First-principles data

EuCu2SiS4 in I-42m by HSE06 => computed energy band gap 2.20 eV [experiment: EuCu2SiS4 (P3121): band gap 2.36 eV]